Task: estimate the PET-OMat-S (machine-learned potential) result for Mg2CdZnO4 (P3m1) (-2% biaxial strain in the (11-20) plane).
Answer: volume 13.2 Å³/atom

Task: estimate the DFT-PBE result for Ru2PtNi (P4/mmm).
Answer: volume 13.7 Å³/atom

Task: estimate the PET-OMat-S (machine-learned potential) result for VP2O7 (P21/c) (-1.6% (001) biaxial strain).
Answer: volume 13.2 Å³/atom
In the lab, unstrained VP2O7 (P21) shows a volume of 12.38 Å³/atom (diffraction).

Q: What does CHGNet 0.3.0 (machine-learned potential) give for AgGa (Cmmm)?
A: The volume is 18.1 Å³/atom.
Measurements on AgGa (Pm-3m) find a volume of 15.94 Å³/atom (diffraction).

Q: What does MS2 give for zinc-blende GaAs (F-43m) (at 3 GPa)?
A: The volume is 21.7 Å³/atom.
As measured, GaAs (F-43m) at ambient pressure has a volume of 22.59 Å³/atom (diffraction).

Task: estimate the DFT-PBEsol result for Pb6SeTe5 (P-3m1) (uniaxially strained by +1% along [11-20]).
Answer: volume 32.7 Å³/atom

Task: estimate the DFT-r2SCAN result for BST50 (Fm-3m).
Answer: volume 12.3 Å³/atom

Task: estimate the PET-OMat-S (machine-learned potential) result for CGeSi14 (P-4m2).
Answer: volume 19.0 Å³/atom

Q: What does PBE+U give for Eu12Co6In (Im-3)?
A: The volume is 30.6 Å³/atom.

Q: What does DFT-r2SCAN give for tantalum mononitride (P63mc)?
A: The volume is 13.0 Å³/atom.
In experiments on TaN (P6/mmm), the volume is 11.28 Å³/atom (diffraction).

Q: What does DFT-PBE give for CsCl-type YAu?
A: The volume is 23.4 Å³/atom.
Experimentally, it has a volume of 22.54 Å³/atom (diffraction).

Task: estimate the DFT-PBEsol result for InAlPAs (P3m1).
Answer: volume 24.1 Å³/atom

Q: What does DFT-PBEsol give for Zr2Ga3Al3 (I-4m2) (-1.6% biaxial strain in the (001) plane)?
A: The volume is 16.4 Å³/atom.

Task: estimate the DFT-PBE result for Cd2AsBr (P3m1).
Answer: volume 33.1 Å³/atom

Q: What does GFN1-xTB (tight binding) give for zirconium diselenide (P-3m1) (remark: doubtful: it relaxed to a cell whose proportions differ from the given one's by over 8%)?
A: The volume is 24.4 Å³/atom.

Q: What does PBE+U give for BiCrNi2O6 (Ama2)?
A: The volume is 13.2 Å³/atom.

Q: What does revPBE give for thallium(I) chloride (Fm-3m)?
A: The volume is 37.7 Å³/atom.
Measurements on TlCl (Pm-3m) find a volume of 29.68 Å³/atom (diffraction).

Task: estimate the DFT-PBEsol result for HgMg3S3Se (P3m1).
Answer: volume 24.1 Å³/atom

Task: estimate the rev-vdW-DF2 result for ZnPbSSe (P3m1).
Answer: volume 28.4 Å³/atom

Q: What does DFT-PBEsol give for SnGeN2 (Ima2)?
A: The volume is 13.8 Å³/atom.

Task: estimate the SevenNet-l3i5 (machine-learned potential) result for PtCo2Al6 (P4/mmm) (at 6 GPa).
Answer: volume 15.1 Å³/atom

Task: estimate the PBE+D3(BJ) result for W2Mo2SSe7 (Pm).
Answer: volume 19.4 Å³/atom

Task: estimate the rVV10 result for InGaNSb (Cm).
Answer: volume 21.6 Å³/atom

Task: estimate the PET-MAD-S 1.6 (machine-learned potential) result for LiCu3Sn2 (P-3m1).
Answer: volume 17.9 Å³/atom